First-principles data

Compound, Symmetry, Case, Functional, Remark, Result, experiment
TiSiO4, "Cmmm, #65", -, PBE, -, bulk modulus B0 235 GPa, -
HfCo2, Fd-3m, -, r2SCAN, doubtful, atomic volume 13.6 Å³/atom, volume 13.68 Å³/atom (diffraction)
TiFeCoNi intermetallic, "Pmm2, #25", lattice parameters set to MnFeCoNi values, r2SCAN, doubtful, mean density of states in a window of roughly ±0.2 eV centred on EF 0.820 states/eV per atom; average vF 3.221 10⁵ m/s; spin polarization ratio near the Fermi energy -43.02 %; largest on-site spin moment 2.363 μ_B, -
InGa4N3As2, "R3m, #160", -, LDA, -, atomic volume 16.1 Å³/atom, -
Cu2O, Pn-3m, -, r2SCAN, -, hole effective mass (harmonic mean over directions) 0.438 m0; polycrystalline shear modulus in the Voigt-Reuss-Hill approximation 7.26 GPa; VRH Young's modulus 21.37 GPa; c11 141.4 GPa; c12 121.2 GPa, "hole mass 0.7 m_e (cuprite, single crystal, 1.2 K, magneto-absorption up to 32 T with exciton level fit), shear modulus 10.3 GPa (Cu2O type, 293 K, Hill average from single-crystal elastic constants, ultrasonic pulse), Young's modulus 30.12 GPa (cuprite), C11 126.1 GPa (cuprite, 293 K), C12 105 GPa"
PdAg4Cd2Au intermetallic, "R-3m, #166", -, BLYP, -, atomic volume 19.7 Å³/atom, -
SbVF8, "C2/m, #12", lattice parameters set to SbTaF8 values, PBE+D3(BJ), -, ⟨dNN⟩ 1.913 Å; average of the 6 shortest interatomic distances from the V site 1.902 Å, -
AgWO3, Pm-3m, -, r2SCAN, -, mean density of states in a window of roughly ±0.2 eV centred on EF 0.218 states/eV per atom, -
strontium tin oxide (Sr3SnO4), -, 2D sheet, PBE+rVV10L, doubtful, electron affinity 2.50 eV, -
ordered Ge0.75Si0.25, "R3m, #160", -, PBE, -, atomic volume 23.0 Å³/atom, -
HfSSe, -, 2D sheet, PBEsol, -, "calculated direct gap Eg,dir 0.602 eV", -
NiAs-type MnSe, -, -1% biaxial strain parallel to (0001), PBEsol, -, calculated band gap 0.00 eV, "unstrained MnSe (NaCl type, Fm-3m): band gap 2.5 eV"
ZnTa2O6, P42/mnm, -, PET-OMat-S (machine-learned potential), -, bulk modulus B0 182 GPa, -
lithium tungsten oxide (LiW2O4), "Fd-3m, #227", -, PBEsol, -, atomic volume 10.2 Å³/atom, -
FeMnPtNi intermetallic, "Pmmm, #47", +3% biaxial strain parallel to (001), PBEsol, -, largest Ni–ligand distance in the first coordination shell 2.659 Å; perpendicular strain ε⊥ along the (001) normal -3.067 %, -
ordered Cd0.5Hg0.5Br2, "P-4m2, #115", +2% biaxial strain parallel to (001), PET-MAD-S 1.6+D3(BJ) (machine-learned potential), -, atomic volume 33.0 Å³/atom, -